Calculated properties

According to PBE+D3(BJ), a sheet of Ti2N2ClBr (Pmm2) (3 layers) (remark: doubtful) has a CBM depth below vacuum of 5.54 eV.
At the PBEsol level, a neutral P-on-As antisite in Al2PAs (R3m) (52-atom cell, from the pure elements) (remark: doubtful: it includes the strain energy of another functional's geometry) shows an E_form of -0.27 eV.
At the r2SCANh level, rocksalt RbBr (No. 225) shows a calculated largest eigenvalue gap in the neighborhood of the Fermi level of 5.529 eV and a calculated highest occupied to lowest unoccupied eigenvalue gap of 5.529 eV. Experimentally, RbBr (Fm-3m) has a band gap of 7.7 eV (single crystal).
According to PBE, a (001)-oriented Ti3GaAl2 surface (No. 10) (20.8 Å film) has a nearest-neighbor distance averaged over all atoms of 2.787 Å, a vertical distance between the film's topmost and bottommost nuclei of 18.75 Å and a shortest interatomic distance of 2.758 Å.
According to PBE, spinel NiIn2O4 has a calculated VBM–CBM gap of 0.00 eV.
At the PW91 level, MgBe5B4O12 (P2/m) (remark: doubtful: it includes the strain energy of another functional's geometry) shows a ΔHf of -2.47 eV atom⁻¹.
According to LDA, a free-standing 2D crystal of PbGeBr2I2 (No. 10) (3 layers) has a calculated VBM–CBM gap of 1.99 eV.
According to EAM (force field), Fe4Ni (No. 69) has a cell volume per atom of 11.5 Å³ per atom.
At the HSE06@PBE level, a neutral O vacancy defect in alpha-quartz GeO2 (27-atom cell) shows a calculated largest eigenvalue gap in the neighborhood of the Fermi level of 4.953 eV and a calculated highest occupied to lowest unoccupied eigenvalue gap of 4.953 eV. Measurements on undoped GeO2 (hexagonal, quartz type, P3121) find a band gap of 6.6 eV.
At the PBEsol level, Hf2MoSiC4 (No. 156) shows a unit-cell edge length a of 3.381 Å and a unit-cell edge length c of 10.91 Å.
According to LDA, a (100)-oriented PtCuAl4 surface (No. 97) (9.1 Å film) (remark: doubtful) has an average DOS within approximately ±0.2 eV of the Fermi level of 0.312 states/eV per atom.
According to r²SCAN, Te-site Cl in zincblende CdTe (No. 216) (1 in 16) has a calculated largest eigenvalue gap in the neighborhood of the Fermi level of 0.995 eV and a calculated highest occupied to lowest unoccupied eigenvalue gap of 0.000 eV. In the lab, undoped CdTe (F-43m) shows a band gap of 1.5 eV (bulk).
At the r²SCAN level, the (100) surface of HfO2 (P42/nmc) (8.9 Å film) shows a surface energy σ of 1.72 J m-2.
At the HSE06@PBE level, Ge9Si (No. 8) shows a calculated largest eigenvalue gap in the neighborhood of the Fermi level of 0.921 eV and a calculated highest occupied to lowest unoccupied eigenvalue gap of 0.921 eV.
At the SevenNet-l3i5 (machine-learned potential) level, a (111)-oriented Cu3Ni surface (No. 221) (6.1 Å film) shows a surface energy σ of 1.37 J m-2.
At the PBE level, a (001)-oriented wolframite-type ScNbO4 surface (5.1 Å film) shows an ionization potential (IP) of 6.86 eV.
At the PBE level, Nb substituting for Hf in HfTiSi4 (P-1) (1 in 6) shows a substitution energy E_sub of 0.41 eV.
At the PBE+D3(BJ) level, a (10-10)-oriented In6P3SbAs2 surface (No. 157) (12.8 Å film) shows a CBM depth below vacuum of 3.80 eV.
At the PBEsol level, the (11-20) surface of WC-type MoN (P-6m2) (4.3 Å film) (remark: doubtful: it includes the strain energy of another functional's geometry) shows a surface energy σ of 2.48 J m-2.
According to PBE, Mg4ZnO5 (No. 71) (remark: doubtful) has a harmonic mean of the directional hole effective masses of 2.250 mₑ.
At the MACE-MPA-0 (machine-learned potential) level, MnWO4 (No. 13) shows a cell volume per atom of 12.4 Å³ per atom. In the lab, MnWO4 (P2/c) shows a volume of 11.58 Å³/atom (diffraction).
According to LDA, a film, in (110) orientation, of AlRu (about 8 Å thick) has an average DOS within approximately ±0.2 eV of the Fermi level of 0.872 states/eV per atom.
At the PBE level, the (10-10) surface of RhCo (P63/mmc) (9.2 Å film) shows a calculated VBM–CBM gap of 0.00 eV.
According to PBEsol, a (100)-oriented MgZn3S4 surface (No. 31) (3.8 Å film) has a calculated minimum direct energy gap of 3.191 eV. As measured, Zn0.75Mg0.25S (alloy, P63mc) has a band gap of 3.95 eV (film, 300 K, optical transmission).
According to LDA, fcc Ni has a net magnetization of 0.61 μB per atom. In the lab, it shows a saturation moment per atom of 0.6 μB (bulk).
At the TPSS level, a (111)-oriented surface of ceria (CeO2) (No. 225) (6.3 Å film) (remark: doubtful: it includes the strain energy of another functional's geometry) shows a surface energy σ of 0.72 J m-2. In experiments on CeO2 (Fm-3m), the mean surface energy is 1.16 J/m² (surface enthalpy, anhydrous surface, averaged over facets, calorimetry on nanoparticles).
At the MACE-MPA-0 (machine-learned potential) level, Sn2Pb2Si4C5Ge3 (Pm) shows a polycrystalline shear modulus in the Voigt-Reuss-Hill approximation of 29.13 GPa, an aggregate Young's modulus Y (VRH) of 77.95 GPa, a highest Γ-point phonon frequency of the simulation cell of 620.7 cm^-1, a mixing energy relative to Sn4Si4C5Ge3 and Pb4Si4C5Ge3 in the Pm structure of -13.09 meV/atom, a polycrystalline Poisson's ratio ν (Hill average) of 0.338 and a longitudinal sound velocity vl (polycrystalline) of 4.417 km/s.
At the PW91 level, a (11-20)-oriented WC-type NbN surface (10.3 Å film) shows a work function of 4.11 eV. Measurements on NbN (phase not stated) find a work function of 3.92 eV.
According to rev-vdW-DF2, MnSnCl6 (No. 146) has a net magnetization of 0.62 μB per atom.
At the HSE03 level, Li3MnO2F2 (No. 65) shows a calculated largest eigenvalue gap in the neighborhood of the Fermi level of 4.620 eV, a calculated highest occupied to lowest unoccupied eigenvalue gap of 4.620 eV and a maximum atom-resolved spin moment of 3.707 μB.
At the PBE level, RuCo2NiSi8 (No. 8) shows a cell volume per atom of 13.7 Å³ per atom.
According to rSCAN, Ta-site vanadium in TaNbP2 (No. 187) (1 in 9) (remark: doubtful: it includes the strain energy of another functional's geometry) has a substitution energy E_sub of 0.61 eV.